The neutral H vacancy (V_H) (10-fold site) in a sheet of LuH2Br (calculated in a cell of 32 atoms) was studied in HSE12, where its computed largest eigenvalue gap in the neighborhood of the Fermi level equals 1.903 eV and its computed energy gap between occupied and unoccupied states equals 0.000 eV. When CuGaO2 (R-3m) is measured, the band gap is 2.55 eV (powder, optical absorption). alpha-copper(I) gallium oxide was studied in B3PW91, where its computed largest eigenvalue gap in the neighborhood of the Fermi level equals 2.737 eV and its computed energy gap between occupied and unoccupied states equals 2.737 eV. As measured, undoped SiO2 (quartz, P3121) has a band gap of 9.0 eV (approximate). The neutral Si vacancy (V_Si) in α-cristobalite silicon(IV) oxide (calculated in a cell of 24 atoms) was studied in DFT-HSE06, where its computed largest eigenvalue gap in the neighborhood of the Fermi level equals 3.606 eV, its computed energy gap between occupied and unoccupied states equals 2.132 eV, its total spin moment per cell equals 4 μ_B and its largest single-site spin moment (m_max) equals 0.798 μ_B. A Co dopant on a Rh site (Co_Rh) in KRhO2 (space group R-3m, rhombohedral) (substituted fraction x = 1/7) was studied in DD-RSH-CAM (remark: doubtful: the step to a band edge, which was taken from another method's bands, may not hold here), where its computed largest eigenvalue gap in the neighborhood of the Fermi level equals 4.468 eV and its computed energy gap between occupied and unoccupied states equals 4.468 eV. Within evGW0@r2SCAN, Be substituting for Si (4-fold site) in BaSi4O9 (space group P-6c2) (1 in 8) is found to have a computed largest eigenvalue gap in the neighborhood of the Fermi level of 3.071 eV and a computed energy gap between occupied and unoccupied states of 2.921 eV. Within DFT-r2SCAN, Ta substituting for Nb in KSrNb2O6F (space group Immm) (1 in 8) is found to have a computed largest eigenvalue gap in the neighborhood of the Fermi level of 2.428 eV and a computed energy gap between occupied and unoccupied states of 2.428 eV. Within DFT-HSE06, a B dopant on a Ga site (B_Ga) in InGa2Al3P6 (space group P1, triclinic) (substituted fraction x = 1/6) is found to have a computed largest eigenvalue gap in the neighborhood of the Fermi level of 2.214 eV and a computed energy gap between occupied and unoccupied states of 2.214 eV. Within GW (G0W0 from r2SCAN), a P dopant on an O site (P_O) in KO2Cl (space group Cmcm, orthorhombic) (doped with 6.25% phosphorus) (remark: doubtful) is found to have a computed largest eigenvalue gap in the neighborhood of the Fermi level of 3.069 eV. ScMnAlS4 (space group Imma, orthorhombic) was studied in r2SCAN+rVV10, where its computed largest eigenvalue gap in the neighborhood of the Fermi level equals 0.305 eV and its computed energy gap between occupied and unoccupied states equals 0.305 eV. Within DFT-HSE06, the neutral Ga vacancy (V_Ga) (site 3 of 3) in Ga3AlN3P (space group Pm, monoclinic) (calculated in a cell of 32 atoms) is found to have a computed largest eigenvalue gap in the neighborhood of the Fermi level of 1.354 eV, a computed energy gap between occupied and unoccupied states of 0.175 eV, a total spin moment per cell of 1 μ_B and a largest single-site spin moment (m_max) of 0.551 μ_B. Within DFT-PBEsol, CdGa2Se2Te2 (space group C2, monoclinic) is found to have a computed largest eigenvalue gap in the neighborhood of the Fermi level of 1.026 eV and a computed energy gap between occupied and unoccupied states of 1.026 eV. Within r2SCAN+rVV10, S substituting for N (next to 1 B) in GaB3N3P (space group P3m1) (3.7% S) is found to have a computed largest eigenvalue gap in the neighborhood of the Fermi level of 0.838 eV and a computed energy gap between occupied and unoccupied states of 0.000 eV. As measured, undoped InN (wurtzite, P63mc) has a band gap of 0.7 eV (298 K, approximate). Within r2SCAN0, a Rh dopant on an In site (Rh_In) in wurtzite indium mononitride (space group P63mc, hexagonal) (substituted fraction x = 1/18) (remark: doubtful) is found to have a computed largest eigenvalue gap in the neighborhood of the Fermi level of 0.898 eV. An Al dopant on a Zn site (Al_Zn) (next to 3 S and 1 Te) in Cd2Zn2S3Te (space group Pm, monoclinic) (substituted fraction x = 1/8) was studied in DFT-HSE06, where its computed largest eigenvalue gap in the neighborhood of the Fermi level equals 1.488 eV and its computed energy gap between occupied and unoccupied states equals 0.000 eV. Within DFT-HSE06, Cd8SeTe7 (space group P3m1) is found to have a computed largest eigenvalue gap in the neighborhood of the Fermi level of 1.306 eV and a computed energy gap between occupied and unoccupied states of 1.306 eV. Within HSE06+D3(BJ), CuI2O6 (space group P21/m, monoclinic) (remark: doubtful) is found to have a computed largest eigenvalue gap in the neighborhood of the Fermi level of 3.473 eV. In experiments on AgGaS2 (I-42d), the band gap is 2.62 eV (298 K). chalcopyrite silver gallium disulfide was studied in r2SCAN+D3(BJ)-ATM, where its computed largest eigenvalue gap in the neighborhood of the Fermi level equals 1.569 eV and its computed energy gap between occupied and unoccupied states equals 1.569 eV. Within PBE0, a neutral S vacancy (site 2 of 2) in Cd4SSe3 (space group P3m1) (48-atom cell) is found to have a computed largest eigenvalue gap in the neighborhood of the Fermi level of 2.145 eV and a computed energy gap between occupied and unoccupied states of 2.145 eV. Within RS-DDH, O substituting for F (next to 1 Ca and 2 V) in CaVF4 (space group I41md) (1 in 16) is found to have a computed largest eigenvalue gap in the neighborhood of the Fermi level of 3.014 eV, a computed energy gap between occupied and unoccupied states of 3.014 eV, a total spin moment per cell of 11 μ_B and a largest single-site spin moment (m_max) of 2.442 μ_B. Within DFT-HSE06, a Si dopant on a P site (Si_P) in GaAl2PSb2 (space group Cm, monoclinic) (substituted fraction x = 1/6) is found to have a computed largest eigenvalue gap in the neighborhood of the Fermi level of 1.250 eV and a computed energy gap between occupied and unoccupied states of 0.000 eV. Within DFT-HSE06, a Sr dopant on a La site (Sr_La) in LaGe2TaO8 (space group I-4, tetragonal) (substituted fraction x = 1/4) (remark: doubtful: the run may have ended in a false, metastable or unconverged electronic or spin state) is found to have a computed largest eigenvalue gap in the neighborhood of the Fermi level of 4.686 eV, a computed energy gap between occupied and unoccupied states of 0.000 eV, a total spin moment per cell of 0.000 μ_B and a largest single-site spin moment (m_max) of 0.027 μ_B. Within r2SCAN0, In8SeS7 (space group Pm, monoclinic) is found to have a computed largest eigenvalue gap in the neighborhood of the Fermi level of 3.196 eV and a computed energy gap between occupied and unoccupied states of 3.196 eV. Measurements on undoped AgInSe2 (chalcopyrite, I-42d) find a band gap of 1.24 eV. Within B1WC, a P dopant on an In site (P_In) in tetragonal AISe (substituted fraction x = 1/10) is found to have a computed largest eigenvalue gap in the neighborhood of the Fermi level of 1.082 eV and a computed energy gap between occupied and unoccupied states of 1.082 eV. Measurements on undoped SrSnO3 (Pnma) find a band gap of 4.0 eV (approximate value). The neutral Sr vacancy (V_Sr) (5-fold site) in strontium tin oxide (space group C2221, orthorhombic) (calculated in a cell of 40 atoms) was studied in r2SCAN+rVV10, where its computed largest eigenvalue gap in the neighborhood of the Fermi level equals 1.279 eV and its computed energy gap between occupied and unoccupied states equals 0.696 eV. Ca5H5BrCl9 (space group P1) (close pair) was studied in DFT-HSE06, where its computed largest eigenvalue gap in the neighborhood of the Fermi level equals 6.963 eV and its computed energy gap between occupied and unoccupied states equals 6.963 eV. A Si dopant on a P site (Si_P) in Ga3N2P (space group Imm2, orthorhombic) (substituted fraction x = 1/5) was studied in DFT-HSE06, where its computed largest eigenvalue gap in the neighborhood of the Fermi level equals 1.637 eV and its computed energy gap between occupied and unoccupied states equals 0.000 eV. When BaTiO3 (P4mm) is measured, the band gap is 3.3 eV (n-type). Within DFT-HSE06, Sc substituting for Ti in tetragonal BaTiO3 (space group P4mm) (1 in 8) is found to have a computed largest eigenvalue gap in the neighborhood of the Fermi level of 3.508 eV and a computed energy gap between occupied and unoccupied states of 0.000 eV. Within GW (G0W0 from r2SCAN), johachidolite CaAlB3O7 is found to have a computed largest eigenvalue gap in the neighborhood of the Fermi level of 8.170 eV and a computed energy gap between occupied and unoccupied states of 8.170 eV. Mg2Ni3O8 (space group C2/m, monoclinic) was studied in B3PW91, where its computed largest eigenvalue gap in the neighborhood of the Fermi level equals 2.856 eV and its computed energy gap between occupied and unoccupied states equals 2.856 eV. A Nb dopant on a Pt site (Nb_Pt) (site 1 of 2) in a sheet of HfTiPt2Se8 (substituted fraction x = 1/4) was studied in rMS-RPBEl, where its computed largest eigenvalue gap in the neighborhood of the Fermi level equals 0.355 eV and its computed energy gap between occupied and unoccupied states equals 0.355 eV. Within SCAN0, the neutral O vacancy (Vac_O) (next to 5 Mg and 1 V) in CaMg6VO8 (space group P4/mmm, tetragonal) (calculated in a cell of 32 atoms) (remark: doubtful) is found to have a computed largest eigenvalue gap in the neighborhood of the Fermi level of 4.062 eV. In experiments on CuInS2 (chalcopyrite, I-42d), the band gap is 1.55 eV (direct). Within DFT-HSE06, CuAu-ordered copper indium disulfide (space group P-4m2, tetragonal) is found to have a computed largest eigenvalue gap in the neighborhood of the Fermi level of 1.162 eV and a computed energy gap between occupied and unoccupied states of 1.162 eV.